formula & space group & system & theory & remark & result & expt. \\
\hline
cubic BaZrO3 & Pm-3m & - & rigid-ion Morse (force field) & - & average volume per atom 15 Å³/atom & volume 14.73 Å³/atom (diffraction) \\
VSe₂ & - & 2D sheet, uniaxially strained by +1% along a shortest lattice vector & DFT-PBE & not the ground state; doubtful & magnetic moment per atom 0.2 μB/atom & - \\
Ag₂VOF₅ & P3₁, no. 144 & - & PBE+U & - & maximum spin magnetic moment on a single atom 0.000 μ_B & - \\
Al₂SeS & P3m1, no. 156 & - & PBE+D3(BJ) & - & average volume per atom 23 Å³/atom & - \\
Ba₂ZrTiO₆ & P4/mmm, no. 123 & under 12 GPa pressure & r2SCAN+SOC & - & average volume per atom 13 Å³/atom & - \\
HfSiO₄ & P2₁, no. 4 & - & DFT-PBEsol & - & lattice constant a 7.921 Å; b lattice parameter 7.947 Å; c lattice constant 7.922 Å; density ρ 3.604 g/cm³; average nearest-neighbor distance 1.723 Å; angle between the a and c axes of the conventional cell 90.44 degrees & HfSiO4 (tetragonal, I41/amd): density 7 g/cm³ (298 K) \\
SnS₂ & Fd3̄m, no. 227 & - & WC & - & calculated E_gap 1.1 eV & SnS2 (CdI2 type, berndtite, P-3m1): band gap 2.2 eV \\
CaMg₂Sb₂ & P3̄m1, no. 164 & keeping the CaMg₂Bi₂ lattice & DFT-r2SCAN & - & elastic stiffness constant C13 14.36 GPa; elastic stiffness constant C33 63.99 GPa; elastic stiffness constant C44 24.56 GPa; Poisson's ratio ν_H in the Hill approximation 0.198; aggregate compressional wave velocity V_P 4.310 km/s; transverse sound velocity v_t of the polycrystalline aggregate 2.644 km/s & unstrained CaMg2Sb2 (P-3m1): longitudinal speed of sound 4.33 km/s (polycrystal), transverse speed of sound 2.716 km/s (polycrystal) \\
InGaPAs & R3m & - & DFT-PBE & - & average volume per atom 25 Å³/atom & - \\
Cd5SeTe4 & R3m & +1.6% biaxial strain in the (0001) plane, other dimensions held & DFT-PBEsol & - & average nearest-neighbor distance 2.786 Å; distance from tellurium to the closest atom in its first coordination shell 2.826 Å; maximum first-shell Te–neighbour separation r_max 2.837 Å & - \\
rutile VO₂ & P4₂/mnm, no. 136 & nonmagnetic calculation & WC & - & electronic DOS in a window of about ±0.4 eV centered on the Fermi energy 0.791 states/eV per atom & - \\
WAl & P4/mmm, no. 123 & - & DFT-PBEsol & doubtful: the cell is unstable against strain in DFT & elastic stiffness constant C11 449.0 GPa; elastic stiffness constant C12 67.84 GPa; elastic stiffness constant C13 117.4 GPa; elastic stiffness constant C33 319.0 GPa; elastic stiffness constant C44 84.38 GPa & - \\
SrPbTi₂S₆ & P4/mmm, no. 123 & - & PET-OMat-S (machine-learned potential) & - & average volume per atom 22 Å³/atom & - \\
Zn2GaSc3O8 & Cm & - & DFT-PBE & - & Sc-site bond distance averaged over the first neighbor shell 2.129 Å & - \\
SrSnTi₂Se₆ & P4/mmm, no. 123 & under 6 GPa pressure & DFT-PBE & doubtful & electronic DOS in a window of about ±0.2 eV centered on the Fermi energy 0.335 states/eV per atom & - \\
MnFePd & P3m1 & on the lattice of MnFeCo & RPBE & - & electronic DOS in a window of about ±0.2 eV centered on the Fermi energy 1.014 states/eV per atom; avg. Fermi velocity v_F 3.737 10⁵ m/s & - \\